At the LDA level, Cs3KAg2Sb2 (Pm) (remark: doubtful) shows an electron effective mass of 0.37 mₑ. At the HSE06 level, tetragonal Cu3Ag (I4/mmm, no. 139) shows a heat of formation of 0.07 eV atom⁻¹. According to MEAM (force field), Pt7Cu (Fm-3m) (-1% uniaxial strain along [111]) has a volume of 14.7 A^3/atom. In the lab, unstrained Pt7Cu (Fm-3m) shows a volume of 14.77 Å³/atom (diffraction). According to PBEsol+SOC, hexagonal CePt2Zn3 (P6/mmm, no. 191) (-2% (0001) biaxial strain) has a calculated energy band gap of 0.00 eV. According to HSE06, B4 zinc monoxide (+1.2% (10-10) biaxial strain) has a volume of 12.2 A^3/atom. As measured, unstrained ZnO (P63mc) has a volume of 11.80 Å³/atom (diffraction). At the PBEsol level, monoclinic MoWCo3 (Cc, no. 9) shows a mass per unit volume of 12.48 g cm⁻³, a mean distance to the closest neighbouring atom of 2.367 Å, a cell parameter a of 5.033 Å, a b-axis length of 8.167 Å, a c lattice constant of 6.418 Å and an interaxial angle β in the conventional cell of 112.9 degrees. At the HSE06 level, cubic WPbO4 (P213, no. 198) (with the lattice vectors of WSnO4) shows a calculated lowest direct band-gap energy E_dir of 5.682 eV. Experimentally, unstrained WPbO4 (scheelite, I41/a) has a band gap of 3.9 eV. At the PET-OMat-S (machine-learned potential) level, orthorhombic Ga4AlInN6 (Cmmm, no. 65) (+0.8% [001] uniaxial strain) (remark: without LO-TO splitting) shows a highest Γ-point phonon frequency of 651 cm-1. At the r²SCAN level, MnFe6Ge6 (P6/mmm) (+2% uniaxial strain along [11-20], other dimensions held) shows a magnetization M of 1.32 Bohr magnetons per atom. According to r²SCAN, tetragonal BaMg2Ni3 (P4/mmm, no. 123) has a mean density of states in a window of roughly ±0.2 eV centred on E_F of 0.773 states/eV per atom. At the PBEsol level, Rb2AgBiBr6 (Fm-3m) (+2% uniaxial strain along [111]) shows a volume of 34.8 A^3/atom. According to HSE06+D3, monoclinic C20H8N2S4 (P21/c, no. 14) (at a pressure of 2 GPa) has a distance from H to its farthest first-shell neighbor of 1.080 Å and a volume change of -11.05 %.